Calculated properties

Q: What does MACE-MPA-0 (machine-learned potential) give for TiMo4Cr3N8 in P3m1 (-3% biaxial strain in the (0001) plane)?
A: The volume per atom is 9.1 Å3/atom.

Q: What does DFT-PBEsol give for orthorhombic Ni2Si?
A: The volume per atom is 10.6 Å3/atom.
Measurements on it find a volume of 10.92 Å³/atom (diffraction).

Task: estimate the r²SCAN+rVV10 result for B2NP in Cm (+2.4% uniaxial strain along [001]).
Answer: volume per atom 9.8 Å3/atom

Q: What does rigid-ion Morse (force field) give for Ruddlesden–Popper Ba3Zr2O7?
A: The volume per atom is 16.1 Å3/atom.

Q: What does SevenNet-l3i5 (machine-learned potential) give for ZrGe2SiO8 in Pmmm?
A: The volume per atom is 10.4 Å3/atom.

Task: estimate the PET-OMat-S (machine-learned potential) result for Cu6SeS5 in P3m1 (at 4.5 GPa).
Answer: volume per atom 16.6 Å3/atom

Q: What does GFN1-xTB (tight binding) give for GaAl5As6 in P3m1?
A: The volume per atom is 22.0 Å3/atom.

Q: What does DFT-r2SCAN give for Ta5V2C6Si in R3m (+2% biaxial strain in the (0001) plane)?
A: The volume per atom is 11.7 Å3/atom.

Task: estimate the DFT-r2SCAN result for B2 NiAl in Pm-3m (+1.6% biaxial strain in the (111) plane).
Answer: volume per atom 12.0 Å3/atom
When unstrained NiAl (Pm-3m) is measured, the volume is 11.96 Å³/atom (diffraction).

Q: What does DFT-PBE give for AlBNP in P3m1 (-1% biaxial strain in the (0001) plane)?
A: The volume per atom is 11.4 Å3/atom.

Q: What does Stillinger-Weber (force field) give for HgCdTe2 in Ima2?
A: The volume per atom is 33.8 Å3/atom.

Q: What does SevenNet-l3i5 (machine-learned potential) give for ordered Hg0.2Zn0.8Se0.6Te0.4 in R3m?
A: The volume per atom is 27.3 Å3/atom.

Task: estimate the DFT-PBEsol result for NbC in P63mc.
Answer: volume per atom 13.7 Å3/atom
Measurements on NbC (Fm-3m) find a volume of 11.16 Å³/atom (diffraction).

Q: What does DFT-PBE give for TiSiO4 in R-3m (at 2 GPa)?
A: The volume per atom is 20.2 Å3/atom.

Q: What does DFT-PBEsol give for K2Li2OI2 in I4/mmm?
A: The volume per atom is 28.7 Å3/atom.

Q: What does DFT-r2SCAN give for Sr3HfTiO7 in I4mm?
A: The volume per atom is 13.8 Å3/atom.